Calculated properties

r²SCAN gives SrCuSbOSe2(10-1) (P21/m) (Cu-terminated, with Se beneath) an out-of-plane displacement of outer copper atoms (positive away from the slab centre) of -0.70 angstrom. HSE06 predicts that the Ga–Te complex (Ga_Si–Te_Si) in diamond cubic elemental silicon has a total magnetisation (charge state +1) of 0 μ_B and a total magnetisation (charge state 0) of 1 μ_B. r²SCAN+U gives a random alloy of V0.75Al1.25O3 (C2/c) a volume per atom of 9.1 Å^3/atom. HSE06 predicts that the Ga–H complex (Ga_Ge–H_i) in diamond-cubic germanium (Fd-3m) has a pairing energy for p-type limit, EF = Ev (isolated defects minus complex) of 0.69 eV, a pairing energy for EF = Ev + Eg/2 (isolated defects minus complex) of 0.69 eV, a pairing energy for n-type limit, EF = Ec (isolated defects minus complex) of 0.09 eV and a pairing energy for neutral pair from neutral constituents (isolated defects minus complex) of 1.35 eV. HSE06 predicts that P on the Si site (P_Si) in AgCuHgSiS4 (I-4) has a (+1/0) level relative to the valence band maximum of 1.45 eV and a (+1/0) level's depth below the conduction band minimum of 0.01 eV. r²SCAN gives orthorhombic bismuth metasilicate (Cmc21) a volume per atom of 14.0 Å^3/atom. Experiment gives CrPO4 (Imma) a volume of 11.74 Å³/atom (diffraction). r²SCAN+U predicts that β-chromic phosphate has a volume per atom of 10.3 Å^3/atom. r²SCAN predicts that La3V2N6(101) (I4/mmm) (VN-terminated, with N beneath) has a surface formation energy of 1.29 J m⁻². r²SCAN+rVV10 with HSE06 band edges predicts that I on the Te site (I_Te) in NiAs-type magnesium telluride has a (+1/0) level relative to the valence band maximum of 1.50 eV and a (+1/0) level's depth below the conduction band minimum of 0.01 eV. r²SCAN with HSE06 band edges predicts that the Cu vacancy (V_Cu) in AgCuO2 (C2/m) (Δμ from equilibrium with the host's decomposition products) has a defect formation energy of the +1 charge state for EF at the valence band edge of 2.81 eV, a defect formation energy of the -1 charge state for EF at the valence band edge of 3.63 eV and a defect formation energy of the -3 charge state for EF at the valence band edge of 5.45 eV. r²SCAN gives the (111) surface of inverse Heusler Mn2RhGa (F-43m) (ending in Mn over Ga) a work function φ of 3.30 eV. HSE06 gives N on O's site in BiB2O4F (P32) (site 3a at 0.15 0.35 0.6) a (+1/0) level relative to the valence band maximum of 0.61 eV, a (+1/0) level's depth below the conduction band minimum of 5.34 eV, a (0/−1) level relative to the valence band maximum of 1.95 eV and a (0/−1) level's depth below the conduction band minimum of 4.00 eV. HSE06 predicts that MgCdSn2P4(001) (I-4) (terminated by a half-occupied layer of P, with CdSn beneath, from the bulk band edges) has an IP of 5.80 eV. r²SCAN predicts that the vacancy–H complex (V_O–H_i) in alpha-quartz germanium oxide has a metastable (+2/+1) level relative to the valence band maximum of 0.58 eV, a metastable (+1/0) level relative to the valence band maximum of 3.77 eV and a metastable (0/−1) level relative to the valence band maximum of 3.64 eV. r²SCAN predicts that MgCoGe(001) (P4/nmm) (Mg-terminated, with Ge beneath) has a half the trace of the surface stress tensor (tensile positive) of 0.6 N/m. r²SCAN predicts that CoNiSi4(10-11) (R-3m) (terminated by a half-occupied layer of Ni, with Si beneath) has a work function φ of 4.55 eV. r²SCAN gives the neutral Mg vacancy (V_Mg) in rock-salt magnesium selenide (Mg-rich) an E_f of 4.87 eV. r²SCAN predicts that the neutral Mo vacancy (V_Mo) in Mo5Al22 (Fdd2) (16b position, fractional coordinates (0.03, 0.14, 0.77), molybdenum-rich conditions) has an E_f of 2.84 eV. HSE06 predicts that a H interstitial defect (H_i) in LaCuOS (lanthanum copper oxysulfide) (P4/nmm) has a (+1/−1) level relative to the valence band maximum of 1.56 eV and a (+1/−1) level's depth below the conduction band minimum of 1.33 eV. HSE06 gives the B–vacancy complex (B_Si–V_Ge) in zinc-blende Si0.5Ge0.5 (F-43m) (alloy in an ordered configuration) (remark: B_Si–v_Ge(-2) can rearrange into a lower defect) a total magnetisation (charge state -2) of 1 μ_B. r²SCAN gives Zr2Co(211) (I4/mcm) (Co-terminated, with Zr beneath) an out-of-plane displacement of outer cobalt atoms (positive away from the slab centre) of -0.25 angstrom. Experimentally, LiH2IO (Pm-3m) has a formation enthalpy of -590.5 kJ/mol (powder, 298.15 K, National Bureau of Standards evaluation of thermochemical measurements). Experimentally, LiI(H2O) (phase not stated) has a density of 3.13 g/cm³. r²SCAN+rVV10 gives LiI·H2O (Pmma) a convex hull distance ΔE_hull of 0.0 meV atom⁻¹, an E_coh of 3.35 eV per atom, a density of 3.33 g/cm3 and an E_form (SOC) of -1.229 eV per atom. r²SCAN predicts that Co2NbGa(100) (Fm-3m) (terminated by a half-occupied layer of Co, with NbGa beneath) has a surface formation energy of 2.89 J m⁻². r²SCAN gives the (010) surface of Zr3PdPt2In2Ga (Amm2) (ending in In over Pt) a work function φ of 4.60 eV.